Simulation summary

Calculations on the point defect Ga_Sn in SnTiCd2O6 in No. 146 (1 out of 4) with PBEsol yield a M_tot per cell of 0.916 μ_B and a maximum site-projected spin moment of 0.071 μ_B.

Calculations on the (010) facet of orthorhombic nickel monogermanide in No. 62 (6.9 Å thick film) with RPBE yield a workfunction of 4.20 eV.

With HSE06@PBE, we obtain for the (11-20) facet of CdMgS2 in No. 160 (4.1 Å thick film) an electron affinity χ of 3.33 eV.

Calculations on the point defect Sn_Al (next to 8 Al and 4 Ta) in Al6TaTi in No. 123 (1 out of 24) with SevenNet-0 (machine-learned potential) yield an energy of substitution of 1.10 eV.

With PBE, we obtain for Fe2SnSi in P-6m2 a net magnetization of 0.65 Bohr magnetons per atom.

With PBE, we obtain for SnSi in No. 216 a volume per atom of 27.9 A^3/atom.

Calculations on the neutral point defect V_In (site 2 of 2) in In3ScN4 in No. 123 ((001)-oriented, in-plane biaxial strain of -3%, supercell size 32 atoms) with PBEsol (remark: doubtful: the moment doesn't fit the electron count, so bands are partly filled on this k-mesh) yield a M_tot per cell of 0.578 μ_B and a maximum site-projected spin moment of 0.049 μ_B.

Calculations on NbTi3Zr2 in No. 187 with optB88-vdW (remark: doubtful: it includes the strain energy of another functional's geometry) yield a formation energy of 0.12 eV per atom.

Calculations on a sheet of Ni3TeP3Cl3 in No. 146 (1-layer slab) with PBE+D3(BJ) (remark: doubtful) yield a workfunction of 4.26 eV.

With PBE, we obtain for the (010) facet of NbTaP2 in No. 8 (6.7 Å thick film) a workfunction of 4.74 eV.

With PBEsol, we obtain for the (100) facet of IrPtGeSi in No. 31 (3.6 Å thick film) a surface energy γ of 1.38 J/m².

Calculations on Sn3HfO8 in No. 12 with optB88-vdW (remark: doubtful: it includes the strain energy of another functional's geometry) yield a formation energy of -2.39 eV per atom.

Calculations on Co2Rh in No. 71 with MACE-MPA-0 (machine-learned potential) yield a formation energy of 0.06 eV per atom.

Calculations on the (11-20) facet of AlZnScO4 in No. 160 (6.4 Å thick film) with PBE yield a calculated minimum vertical band gap of 3.472 eV.

With r²SCAN, we obtain for Ag2ReCl6 in No. 148 a maximum site-projected spin moment of 2.449 μ_B.

With r²SCAN, we obtain for Sr2SeS in No. 123 an electron effective mass m* of 0.40 mₑ.

Calculations on In3Se2S in Cm with PET-OMAD-S+D3(BJ) (machine-learned potential) yield a Hill shear modulus of 18.49 GPa, a Hill-averaged Young's modulus of 46.99 GPa and a Hill-averaged Poisson ratio of 0.271.

With PBE+D3, we obtain for In2GaN2As in Imm2 a near-Fermi-level density of states (DOS, window half-width ≈ 0.2 eV) of 0.162 states/eV per atom.

Calculations on a sheet of GeSb2SeTe3 in Cm (1 layer) with rev-vdW-DF2 (remark: doubtful) yield an IP of 4.92 eV.

Calculations on GeHfN2O in No. 8 with PBEsol (remark: doubtful) yield a harmonic average of the effective mass of holes over crystal directions of 2.207 mₑ.

With PBE+D3(BJ), we obtain for AlGaZn3N4 in No. 9 an electron effective mass m* of 0.21 mₑ.

With PBE, we obtain for Li10PNCl4 in No. 6 a mixing energy relative to Li5NCl2 and Li5PCl2 in the P2/m structure of 13.44 meV/atom.

Calculations on the neutral point defect O_i in InSi2TaO8 in No. 119 (simulation box of 36 atoms) with PBE yield a calculated max. energy gap near EF of 3.075 eV and a calculated HOMO-LUMO energy gap ΔEHL of 3.075 eV.

As measured, AlAs (F-43m) has a band gap of 2.16 eV (approximate). Calculations on zinc-blende AlAs in F-43m with PBEsol yield a calculated band gap Eg of 1.34 eV.

With SevenNet-l3i5 (machine-learned potential), we obtain for the neutral point defect V_O (site 2 of 3) in GaLuO3 in No. 12 (relative to the pure elements, supercell of 30 atoms) a ΔEf of 5.53 eV.

With PET-OMat-S (machine-learned potential), we obtain for Co2WVSi2 in No. 26 a bulk modulus of 232 GPa.

Calculations on the point defect N_S (site 1 of 4) in Mo3WS8 in No. 25 (1 out of 16) with MACE-MPA-0+D3(BJ) (machine-learned potential) yield an energy of substitution of 2.41 eV.

Calculations on the neutral point defect V_Mo in MoTaC2 in No. 187 (relative to the pure elements, supercell of 36 atoms) with r²SCAN yield a ΔEf of 5.71 eV.

Experimentally, ZnS (F-43m) has a shear modulus of 32.3 GPa (sphalerite, isotropic polycrystalline average), a Young's modulus of 74.5 GPa (Cleartran), a C11 of 104.6 GPa (single crystal, 300 K), a C12 of 64.6 GPa (cubic), a C44 of 46.2 GPa (cubic ZnS structure) and a Poisson's ratio of 0.31 (cubic, polycrystal, 293 K). Calculations on zinc-blende ZnS with PBEsol+D3(BJ) yield a Hill shear modulus of 25.09 GPa, a Hill-averaged Young's modulus of 68.65 GPa, an elastic stiffness coefficient c11 of 105.4 GPa, an elastic stiffness coefficient c12 of 77.17 GPa, an elastic stiffness coefficient c44 of 36.91 GPa and a Hill-averaged Poisson ratio of 0.368.

Measurements on Ni (Fm-3m) find a mean surface energy of 2.28 J/m² (solid-vapor surface). With WC, we obtain for the (0001) facet of hexagonal close-packed nickel (4.0 Å thick film) (remark: doubtful: it includes the strain energy of another functional's geometry) a surface energy γ of 2.16 J/m².

Calculations on the (100) surface of Ga2AlPAs2 in I-4m2 (4.0 Å film) with HSE06@PBE yield an electron affinity χ of 3.42 eV.

Calculations on a (10-10) film of lithium chloride (~14 Å thick) with revPBE+D3(BJ) yield an IP of 7.09 eV.